Calculated properties

According to r²SCAN+rVV10, Cd2Al6Te11 (P21, #4) has a volume of 32.2 Å³/atom.

According to r²SCAN+rVV10, BiMo2O7(O3) (P21/m, #11) has a volume of 14.1 Å³/atom. In the lab, it shows a volume of 14.95 Å³/atom (diffraction).

According to r2SCAN meta-GGA, MnCu3P2 (R-3m, #166) has a volume of 15.0 Å³/atom.

According to HSE06+D3, Ag2SiTe2Se (Cmc21) has a volume of 26.9 Å³/atom.

At the DFT-LDA level, YPbSnGe (Cmcm, #63) shows a volume of 24.2 Å³/atom.

According to r2SCAN meta-GGA, Sc3TiC2 (P-4m2) has a volume of 16.5 Å³/atom.

According to r2SCAN meta-GGA, MgGa2Te4 (Pc, #7) has a volume of 32.7 Å³/atom.

At the HSEsol level, Zn16PbGe15Sb32 (P-4, #81) shows a volume of 28.2 Å³/atom.

At the HSE06+D3 level, W(N3)6 (P-3, #147) shows a volume of 15.1 Å³/atom.

At the r²SCAN+rVV10 level, BeGa2Se4 (Pmn21, #31) shows a volume of 22.3 Å³/atom.

According to r²SCAN+rVV10, Na5Fe4(AsO4)5(SeO4) (I-4c2, #120) has a volume of 11.6 Å³/atom.

According to r²SCAN+rVV10, Ra2P2S6 (P21/c, #14) has a volume of 26.3 Å³/atom.